Compound; Space group; Theory; Bulk modulus B0 [GPa]; measured
chromium germanium carbide MAX phase; -; LAK; 137; bulk modulus 169 GPa (anvil cell compression)
cubic boron monoarsenide; F-43m; revPBE+D3; 142; bulk modulus 148 GPa (cubic)
calcium difluoride (CaF2); Fm-3m; optB88-vdW; 86; bulk modulus 86.3 GPa (fluorite, 298 K, adiabatic, from single-crystal constants)
calcium subnitride (Ca2N); R-3m; vdW-DF2, Reuss's bound, as under hydrostatic pressure; 32; bulk modulus 45 GPa (synchrotron powder XRD in a diamond-anvil cell at room temperature)